{"compound": "SnReS2Se2", "space_group": "Cm", "method": "DFT (r2SCAN)", "magnetization M [μ_B/atom]": 0.23}
{"compound": "Ir", "space_group": "P6_3/mmc", "method": "DFT (PBEsol)", "density [g/cm^3]": 22.62, "mean NN distance [Å]": 2.712, "unit-cell edge length a [Å]": 2.713, "cell parameter along the c axis [Å]": 8.853, "mean distance between the iridium site and the 12 closest atoms [Å]": 2.713, "experiment": "Ir (fcc, Fm-3m): density = 22.55 g/cm³ (298 K)"}
{"compound": "In2As4N3Sb3", "space_group": "P3m1", "method": "r2SCAN+SOC", "density of states within about 0.4 eV of the Fermi energy [states/eV per atom]": 0.404}
{"compound": "ScBN2", "space_group": "P3m1", "method": "DFT (PBEsol)", "directionally averaged hole effective mass (harmonic mean) [m_e]": 0.974}
{"compound": "WMoSe4", "system": "sheet, +4.5% biaxial strain in its plane", "method": "GFN1-xTB (tight binding)", "total energy per atom referenced to zero strain [meV per atom]": 40.37, "mean in-plane 2D stress (positive = tensile) [N/m]": 4.162}
{"compound": "WZr4C5", "space_group": "R-3m", "system": "(0001)-plane biaxial strain: +1%", "method": "DFT (r2SCAN)", "unit-cell edge length a [Å]": 3.306, "cell parameter along the c axis [Å]": 39.94, "density [g/cm^3]": 8.020, "mean NN distance [Å]": 2.312, "minimum first-shell distance around C [Å]": 2.240, "longest C bond length in the first coordination shell [Å]": 2.362}
{"compound": "BiTlSe2", "space_group": "R-3m", "method": "DFT (LDA)", "wavenumber of the lowest-lying optical phonon at the Brillouin zone centre (negative if imaginary) [cm-1]": 50.95}
{"compound": "Al2LaGe2", "space_group": "P-3m1", "system": "(0001)-plane biaxial strain: +1.5%", "method": "DFT (PBEsol)", "volume per atom [Å³ per atom]": 22.4, "experiment": "unstrained Al2LaGe2 (P-3m1): volume = 22.43 Å³/atom (diffraction)"}
{"compound": "Ag2Se", "space_group": "P212121", "system": "-1.5% biaxial strain in the (001) plane", "method": "DFT (r2SCAN)", "unit-cell edge length a [Å]": 4.383, "lattice parameter b [Å]": 6.962, "cell parameter along the c axis [Å]": 7.880, "density [g/cm^3]": 8.142, "mean NN distance [Å]": 2.656, "minimum first-shell distance around Ag [Å]": 2.645, "experiment": "Ag2Se (P212121): a = 4.336, b = 7.072, c = 7.779 Å (powder, 300 K, synchrotron XRD, on the paper's own axes); unstrained Ag2Se (P212121): density = 8.216 g/cm³ (288 K)"}
{"compound": "GaAlSc2O6", "space_group": "R3", "system": "(0001) plane strained biaxially by +3.6%, remaining dimensions unchanged", "method": "PET-OMAD-S (machine-learned potential)", "total energy per atom referenced to zero strain [meV per atom]": 39.02, "mean in-plane normal stress in the tension-positive convention [GPa]": 15.74}
{"compound": "Hf2TiCN2", "space_group": "Imm2", "method": "LAK", "remark": "doubtful: it includes the strain energy of another functional's geometry", "ΔE_f [eV per atom]": -1.60}
{"compound": "TiZrHf2O8", "space_group": "P2/m", "system": "+0.5% [001] uniaxial strain", "method": "SevenNet-0+D3(BJ) (machine-learned potential)", "total energy per atom referenced to zero strain [meV per atom]": 0.104, "uniaxial stress (tension positive) [GPa]": 0.560}
{"compound": "BiIn2Cu2", "space_group": "P3m1", "method": "DFT (PBEsol)", "volume per atom [Å³ per atom]": 21.0}
{"compound": "zircon-type VLuO4", "space_group": "I4_1/amd", "method": "DFT (PBEsol)", "theoretical bandgap energy [eV]": 2.83, "experiment": "band gap = 3.76 eV (optical absorption)"}
{"compound": "TiCrCN", "space_group": "Cm", "system": "(001)-plane biaxial strain: +1.5%", "method": "r2SCAN+rVV10", "magnetization M [μ_B/atom]": 0.00}
{"compound": "Pt6HfSi6", "space_group": "P6/mmm", "system": "under 10 GPa", "method": "DFT (PBEsol)", "volume change [%]": -4.487}